Computed values

PBEsol predicts that ordered AlP₀.₂₅Sb₀.₇₅ in Pmm2 (-1% biaxial strain parallel to (001)) has a lattice constant a of 4.194 Å, a lattice constant b of 8.406 Å, a lattice constant c of 6.025 Å, a density of 3.941 g/cm³, a mean distance to the nearest neighbour of 2.518 Å and a shortest distance from Sb to its first shell of neighbours of 2.629 Å. PBEsol gives ordered In₀.₅Ga₀.₅P₀.₅Sb₀.₅ in Cm (-1.6% uniaxial deformation along [001]) a lattice constant a of 14.03 Å, a lattice constant b of 4.255 Å, a lattice constant c of 11.82 Å, a density of 5.260 g/cm³, a mean distance to the nearest neighbour of 2.478 Å and a shortest distance from Sb to its first shell of neighbours of 2.608 Å. PBEsol predicts that TiNiGeSi in Pm (+3% uniaxial deformation along [100]) has a lattice constant a of 6.122 Å, a lattice constant b of 2.863 Å, a lattice constant c of 6.423 Å, a density of 6.118 g/cm³, a mean distance to the nearest neighbour of 2.431 Å and a shortest distance from Si to its first shell of neighbours of 2.344 Å. PBE predicts that Tb₂Zr₂Co₃P₈ in P4̄m2 has a lattice constant a of 3.640 Å and a lattice constant c of 18.23 Å. PBE gives LiAsSe₂ in Cc a lattice constant a of 12.56 Å, a lattice constant b of 5.546 Å, a lattice constant c of 5.639 Å, a density of 4.396 g/cm³, a mean distance to the nearest neighbour of 2.497 Å and a β of the conventional cell of 112.7 °. PBEsol gives Al (pressure: 16 GPa) a lattice constant a of 3.829 Å, a density of 3.193 g/cm³, a mean distance to the nearest neighbour of 2.707 Å, a shortest distance from Al to its first shell of neighbours of 2.707 Å, a longest distance from Al to its first shell of neighbours of 2.707 Å and a change in volume of -13.14 %. Experiment gives Al (Fm-3m) at ambient pressure a density of 2.699 g/cm³ (nominal density). Experiment gives Al (fcc, Fm-3m) at ambient pressure a = 4.05 Å (298 K, X-ray diffraction). PBE gives PrMn6In2Sn4 in P6/mmm a lattice constant a of 5.551 Å and a lattice constant c of 9.085 Å. PBEsol gives hcp Cu (+1.6% biaxial strain parallel to (0001)) a lattice constant a of 2.564 Å, a lattice constant c of 4.076 Å, a density of 9.090 g/cm³, a mean distance to the nearest neighbour of 2.519 Å, a shortest distance from Cu to its first shell of neighbours of 2.519 Å and a longest distance from Cu to its first shell of neighbours of 2.564 Å. Measurements on unstrained Cu (cubic, Fm-3m) find a density of 8.93 g/cm³ (298 K). r²SCAN predicts that InF₃ in R3̄c (pressure: 12 GPa) has a lattice constant a of 4.802 Å, a lattice constant c of 14.44 Å, a density of 5.936 g/cm³, a mean distance to the nearest neighbour of 2.047 Å, a shortest distance from F to its first shell of neighbours of 2.047 Å and a longest distance from F to its first shell of neighbours of 2.047 Å. When InF3 (VF3 type, R-3c) at ambient pressure is measured, a = 5.419, c = 14.43 Å. When InF3 (hexagonal, R-3c) at ambient pressure is measured, the density is 4.39 g/cm³ (298 K). PBE gives NdPdCoGe₂ in P4/nmm a lattice constant a of 4.141 Å and a lattice constant c of 10.53 Å. PBEsol gives Tl2InGaF6 in Fm-3m a lattice constant a of 8.877 Å, a density of 6.715 g/cm³ and a mean distance to the nearest neighbour of 2.232 Å. PBE gives half-Heusler MnPdSb (without spin polarization) a lattice constant a of 6.057 Å, a density of 8.464 g/cm³ and a mean distance to the nearest neighbour of 2.623 Å. In experiments on MnPdSb (F-43m), a = 6.231 Å (diffraction).